Computed values

GeTe [P63mc] by rev-vdW-DF2 => mean atomic volume 36 Å³ per atom [measured: GeTe (Fm-3m): volume = 27.27 Å³/atom (diffraction)]
ordered Hf0.5Zr0.5O2 [Pc] by GGA-PBE => avg. NN distance at the Zr site (5 neighbors) 2.129 angstrom
AlBAsSb [R3m] by DFT-LDA => ΔH_f 0.3 eV/atom
NbSiGeC [R3m] by PET-OMAD-S (machine-learned potential) => ΔH_f 0.3 eV/atom
Hf2V2WMo intermetallic [C2/m] by GGA-PBE (remark: without LO-TO splitting) => highest optical phonon frequency at Γ 325 cm-1
ordered Hf0.25Ti0.75O2 [P-4m2], sheared by +6.75% between the [110] and [001] axes by GFN1-xTB (tight binding) => σ_shear 1.951 GPa
Li2Ag3 [I4/mmm], +2.4% biaxial strain in the (001) plane by GGA-PBEsol => mean atomic volume 16 Å³ per atom
ordered Ti0.75Zr0.25Si [Pmmm] by GGA-PBEsol => mean atomic volume 15 Å³ per atom